Computed values

Q: What does DFT-HSE06 give for PdCuZn₂ (space group P4/mmm)?
A: The calculated energy band gap is 0.00 eV.

As measured, Sr2SnO4 (Cmce) has an optical gap of 4.6 eV (roughly, at an unstated temperature, by optical absorption).
Q: What does DFT-HSE06 give for Sr₂SnO₄ (space group Cmce)?
A: The calculated energy band gap is 4.67 eV.

Task: estimate the DD-r2SCANH result for MgTl₂SiTe₄ (space group I4̄2m).
Answer: calculated energy band gap 1.44 eV

Q: What does evGW@r2SCAN give for SnPtS₃Se (space group Pm)?
A: The calculated energy band gap is 1.86 eV.

Task: estimate the DFT-HSE06 result for AgNiP (space group F4̄3m).
Answer: calculated energy band gap 0.00 eV

Task: estimate the DFT-HSE06 result for PbCd₄Te₅ (space group Imm2).
Answer: calculated energy band gap 1.84 eV

Q: What does GFN1-xTB (tight binding) give for B₃As₂N (space group Cmc2₁)?
A: The calculated energy band gap is 2.85 eV.

Q: What does TM give for ordered Sc₀.₂₅Ga₀.₂₅Al₀.₅N (space group Cmmm) (under uniaxial strain of +0.75% in the [100] direction)?
A: The calculated energy band gap is 2.20 eV.

Q: What does DFT-HSE06 give for Ta₃W₂Mo (space group Cmmm)?
A: The calculated energy band gap is 0.00 eV.

Q: What does PBEsol+DMFT give for CoW (space group Pm3̄m) (constrained to the CoFe lattice)?
A: The calculated energy band gap is 0.00 eV.

Task: estimate the WC result for TiNi3 (space group Fmmm).
Answer: calculated energy band gap 0.00 eV

Q: What does DD-PBE0 give for ordered Ga₀.₅Al₀.₅BN₂ (space group Amm2)?
A: The calculated energy band gap is 4.73 eV.